{"compound": "Sc2Ge2Te5", "space_group": "P-3m1", "method": "rev-vdW-DF2", "calculated Eg^dir [eV]": 0.781}
{"compound": "CoMnSSe", "space_group": "P-6m2", "method": "GGA-PBE", "remark": "doubtful", "magnetic moment [Bohr magnetons per atom]": 0.8}
{"compound": "TaYBr₂Cl₆", "space_group": "P1", "method": "PET-MAD-S 1.6+D3(BJ) (machine-learned potential)", "V/N [Å3/atom]": 29}
{"compound": "B8 magnesium telluride", "system": "(10-10) biaxial strain, ε = -2%", "method": "HSE06@PBE", "calculated Eg^dir [eV]": 2.767, "measured": "unstrained MgTe (F-43m): band gap = 3.5 eV (quoted in the Experimental column of Table 1)"}
{"compound": "delta-tungsten mononitride", "space_group": "P-6m2", "method": "GGA-PBE", "elastic modulus C13 [GPa]": 257.8, "elastic modulus C33 [GPa]": 692.0, "elastic modulus C44 [GPa]": 109.7}
{"compound": "InScO₃", "space_group": "R32", "system": "(0001) biaxial strain, ε = +2%", "method": "r²SCAN", "hole effective mass (harmonic mean over directions) [m0]": 2.811, "half-trace of the in-plane stress tensor (compression negative) [GPa]": 6.606}
{"compound": "Sr2HfTaO6", "space_group": "P4/mmm", "method": "r²SCAN", "V/N [Å3/atom]": 14}
{"compound": "GaIn₃PAs₃", "space_group": "Pm", "method": "DFT-LDA", "heat of formation [eV per atom]": -0.2}